First-principles data

crystal	symmetry	case	theory	remark	result	measured
VMnP2S6	C2	-	rVV10	-	highest spin moment of any atom 4.050 μ_B	-
MgSnN2	P3m1	on the lattice of MgGeN2	RPBE	doubtful: the gap is so narrow that the bands may be crossed or inverted	calculated minimum direct energy gap 0.140 eV	unstrained MgSnN2 (alloy, Fm-3m): band gap = 2.3 eV
GeSi7C8	R3m	(0001) plane strained biaxially by -0.8%	DFT (PBE)	-	conduction-band effective mass 0.53 mₑ	-
ZrSi3C4	P3m1	-	MACE-MPA-0 (machine-learned potential)	-	elastic stiffness coefficient c11 300.9 GPa; elastic stiffness coefficient c12 116.5 GPa; elastic stiffness coefficient c13 112.9 GPa; elastic stiffness coefficient c33 393.8 GPa; elastic stiffness coefficient c44 -11.99 GPa	-
BaSnO2	-	sheet	r2SCAN+rVV10	doubtful	ionisation energy 4.43 eV	-
TiSiO4	Cmmm	+1% biaxial strain in the (001) plane	MACE-MPA-0+D3(BJ) (machine-learned potential)	-	lowest zone-centre optic mode frequency (negative when imaginary) 179.2 cm-1	-
PtVSi	F-43m	-	PET-OMat-S (machine-learned potential)	-	aggregate compressional wave velocity VP 4.632 km/s; transverse sound velocity vt of the polycrystalline aggregate 1.884 km/s; elastic Debye temperature θD 252.6 K	-
Ru	-	at 6 GPa	EAM (force field)	without LO-TO splitting	highest-frequency Γ mode without LO–TO splitting 311 cm-1	-
Ru2Ir2Cu3Al7	P4mm	-	DFT (PBE)	-	V/N 13.5 Å3/atom	-
alpha-Li3N	-	(0001) plane strained biaxially by +0.5%	DFT (PBEsol)	-	strain along the (0001) plane normal -0.048 %	-
delafossite CuRhO2	R-3m	(0001) biaxial strain, ε∥ = +3%, ε⊥ = 0	DFT (PBEsol)	-	E_strain 20.24 meV/atom; average in-plane normal stress (+ tensile, − compressive) 9.246 GPa	-
fluorite MgF2	-	under uniaxial strain of -2% in the [110] direction	rSCAN	-	V/N 9.7 Å3/atom	unstrained MgF2 (P42/mnm): volume = 10.87 Å³/atom (diffraction)
CoPd3	P63/mmc	-	r2SCAN meta-GGA	-	net spin moment 0.78 μ_B/atom	CoPd3 (phase not stated): saturation moment per atom = 0.84 μB
WTi3O8	Cmmm	-	revPBE	doubtful	density of states within about 0.4 eV of the Fermi energy 0.501 states/eV per atom; electron spin polarization in an energy window around EF 23.24 %	-
Pb2SeTe	P-4m2	-	DFT (PBE)	doubtful: the cell is unstable against strain in DFT	elastic stiffness coefficient c11 23.67 GPa; elastic stiffness coefficient c12 33.30 GPa; elastic stiffness coefficient c13 26.23 GPa; elastic stiffness coefficient c33 29.23 GPa; elastic stiffness coefficient c44 -4.71 GPa	-
K6ZnSe4	P63mc	(0001) plane strained biaxially by +0.75%	DFT (PBE)	-	mh* (harmonic average over directions) 1.021 mₑ; E_strain 0.386 meV/atom; average in-plane normal stress (+ tensile, − compressive) 0.274 GPa	-
trirutile Cr2WO6	-	magnetic ordering: ferromagnetic	r2SCAN meta-GGA	-	highest spin moment of any atom 2.795 μ_B	Cr2WO6 (tetragonal, P42/mnm): ordered moment = 2.1 μB (for Cr, neutron diffraction)
PbZrNAs	P3m1	-	rSCAN	-	density of states within about 0.2 eV of the Fermi energy 0.426 states/eV per atom; average electron speed at the Fermi level 6.534 10⁵ m/s	-
Mn3Pd3AsP2	P-62m	-	r2SCAN meta-GGA	-	density of states at the Fermi level 0.298 states/eV per atom; electron spin polarization in an energy window around EF 52.04 %; highest spin moment of any atom 4.017 μ_B	-
SrPbTi2S6	P4/mmm	at 3 GPa	DFT-LDA	-	density of states within about 0.2 eV of the Fermi energy 0.296 states/eV per atom	-
TaN	I41md	(001) plane strained biaxially by -1%	r2SCAN meta-GGA	-	V/N 10.7 Å3/atom	unstrained TaN (P6/mmm): volume = 11.28 Å³/atom (diffraction)
HfTi3Si8	Amm2	+6.75% shear deformation between [100] and [010]	r2SCAN+rVV10	-	calculated band-gap energy 0.00 eV	-
C14 Laves phase TiFe2	-	-	DFT-LDA	-	cell parameter a 4.587 Å; unit-cell parameter c 7.553 Å; ρ 7.701 g/cm^3; average distance from each atom to its closest neighbor 2.399 Å; d_min(Ti–first shell) 2.684 Å; longest Ti–neighbour distance in the first coordination sphere 2.827 Å	a = 4.787, c = 7.815 Å (MgZn2 type, X-ray diffraction)
Sr2Mn3CuO6	Fmmm	-	PBE+U	-	V/N 13.6 Å3/atom	-